Task: estimate the PBE+U result for tetragonal Ti<sub>2</sub>SnBa<sub>3</sub>O<sub>9</sub> in P4/mmm.
Answer: atomic volume 13.8 Å^3/atom

Task: estimate the PBE+D3 result for rhombohedral aluminium carbide (-1.6% biaxial strain parallel to (0001)).
Answer: hole effective mass (harmonic mean over directions) 0.806 m_e, strain energy 8.311 meV per atom and mean biaxial stress (tension positive) -7.565 GPa

Q: What does r2SCAN meta-GGA give for hexagonal ordered Ti<sub>0.5</sub>Zr<sub>0.5</sub>C in P6<sub>3</sub>mc (remark: doubtful: it includes the strain energy of another functional's geometry)?
A: The enthalpy of formation is -0.50 eV per atom.

Q: What does PBE+U give for tetragonal FeY<sub>2</sub>SrO<sub>5</sub> in P4/mbm?
A: The enthalpy of formation is -3.17 eV per atom.

Q: What does MACE-MPA-0 (machine-learned potential) give for Pb3S2Se in P-3m1?
A: The K<sub>0</sub> is 47 GPa.

Q: What does DFT-LDA give for BP in Fm-3m?
A: The mean density of states in a window of roughly ±0.2 eV centred on E<sub>F</sub> is 0.380 states/eV per atom and the avg. Fermi velocity v<sub>F</sub> is 10.81 10⁵ m/s.

Q: What does WC give for a two-dimensional structure of hafnia?
A: The CBM effective mass is 1.40 m_e.

Q: What does revPBE+D3(BJ) give for BiSb2Se3 in P3m1 (on the lattice of BiSb2Te3) (remark: doubtful)?
A: The mean density of states in a window of roughly ±0.4 eV centred on E<sub>F</sub> is 0.143 states/eV per atom.

Task: estimate the PBE+D4 result for B2 AuCd in Pm-3m.
Answer: mean density of states in a window of roughly ±0.2 eV centred on E<sub>F</sub> 0.248 states/eV per atom and avg. Fermi velocity v<sub>F</sub> 15.43 10⁵ m/s

Q: What does PW91 give for orthorhombic Sn<sub>8</sub>AuSb in C222 (remark: doubtful: the k-mesh, or the interpolation on it, may be too coarse)?
A: The mean density of states in a window of roughly ±0.2 eV centred on E<sub>F</sub> is 0.534 states/eV per atom.

Task: estimate the PET-OMat-S (machine-learned potential) result for PtGe3SeSTe2 in Pm.
Answer: enthalpy of formation -0.07 eV per atom

Q: What does DFT (PBEsol) give for hexagonal Sn<sub>4</sub>Ag in P-6m2?
A: The atomic volume is 24.3 Å^3/atom.

Experiment gives Ge (Fd-3m) a volume of 22.63 Å³/atom (298 K, diffraction).
Q: What does SevenNet-l3i5 (machine-learned potential) give for diamond-cubic Ge in Fd-3m?
A: The atomic volume is 23.8 Å^3/atom.

Task: estimate the PET-OMAD-S (machine-learned potential) result for orthorhombic AlGaMgO<sub>4</sub> in Imma (+1% biaxial strain parallel to (001)).
Answer: atomic volume 10.1 Å^3/atom

Task: estimate the DFT-LDA result for orthorhombic ZrGe<sub>2</sub>SiO<sub>8</sub> in Immm.
Answer: atomic volume 9.6 Å^3/atom

When unstrained Cr2O3 (corundum, R-3c) is measured, the ordered moment is 2.76 μB (for Cr).
Task: estimate the RPBE result for α-chromium(III) oxide ([11-20], [1-100] shear strain component = +2.4%).
Answer: maximum atom-resolved spin moment 2.454 Bohr magnetons

Task: estimate the PBE+D3(BJ) result for Sc2Se3 in R-3m.
Answer: CBM effective mass 0.53 m_e

Q: What does r2SCAN meta-GGA give for calcite-type manganese(II) carbonate (remark: doubtful)?
A: The hole effective mass (harmonic mean over directions) is 3.616 m_e.

Experiment gives unstrained MoSi2 (I4/mmm) a volume of 13.42 Å³/atom (diffraction).
Q: What does DFT (PBE) give for tetragonal molybdenum disilicide (+1% biaxial strain parallel to (110))?
A: The atomic volume is 13.8 Å^3/atom.

Q: What does DFT (PBEsol) give for orthorhombic Pd<sub>4</sub>Pt<sub>2</sub>GeSi<sub>2</sub> in Amm2 (ε_[001] = +1.6%, uniaxial)?
A: The calculated band gap E<sub>g</sub> is 0.00 eV.

Task: estimate the DFT (PBEsol) result for MgInAlO4 in R3m (+2% uniaxial strain along [1-100]).
Answer: atomic volume 11.3 Å^3/atom

Task: estimate the PBE+D3(BJ) result for C15 Bi<sub>2</sub>K.
Answer: atomic volume 35.2 Å^3/atom

Task: estimate the PBE+U result for monoclinic V<sub>2</sub>S<sub>2</sub>O<sub>11</sub> in C2/c.
Answer: calculated E<sub>g</sub> sampled on the k-grid (possibly larger than the full-zone gap, set to 0 when less than 0.1 eV) 2.02 eV

Task: estimate the DFT (PBEsol) result for Ga5P3As2 in I-4m2.
Answer: hole effective mass (harmonic mean over directions) 0.158 m_e

Q: What does DFT (PBEsol) give for orthorhombic MnTiCaSrO<sub>6</sub> in Pmmm (+0.75% biaxial strain parallel to (001))?
A: The magnetic moment per atom is 0.30 Bohr magnetons per atom.

Task: estimate the optB88-vdW result for n = 2 Ruddlesden–Popper Ti<sub>2</sub>Sr<sub>3</sub>O<sub>7</sub> (-2.4% strain along the [110] axis, no transverse cell relaxation).
Answer: hole effective mass (harmonic mean over directions) 1.426 m_e

Q: What does r2SCAN meta-GGA give for tetragonal AIS (-1% biaxial strain parallel to (110))?
A: The CBM effective mass is 0.13 m_e.

Q: What does DFT (PBEsol) give for monoclinic ordered Mg<sub>0.5</sub>Zn<sub>0.5</sub>SnO<sub>3</sub> in Pm (ε_[010] = +1%, uniaxial)?
A: The maximum distance from O to its first-shell neighbors is 2.284 Å and the average transverse strain is -0.412 %.

Q: What does DFT (PBEsol) give for tetragonal ordered In<sub>0.25</sub>Ga<sub>0.25</sub>Al<sub>0.5</sub>N in I-4 (under 2.5 GPa pressure)?
A: The volume change is -1.341 %.

As measured, CuZr2 (I4/mmm) has a volume of 19.33 Å³/atom (diffraction).
Q: What does DFT (PBEsol) give for CuZr2 in C2/m?
A: The atomic volume is 18.8 Å^3/atom.

In experiments on unstrained VCsBr3 (P63/mmc), the volume is 31.36 Å³/atom (diffraction).
Q: What does r2SCAN meta-GGA give for hexagonal VCsBr<sub>3</sub> in P6<sub>3</sub>/mmc (+1.5% biaxial strain parallel to (10-10)) (remark: not the ground state)?
A: The atomic volume is 33.4 Å^3/atom.

Task: estimate the rigid-ion Morse (force field) result for monoclinic ZnMg<sub>2</sub>O<sub>3</sub> in C2/m (C2/m ordered phase, 50% dissimilar pairs).
Answer: atomic volume 9.4 Å^3/atom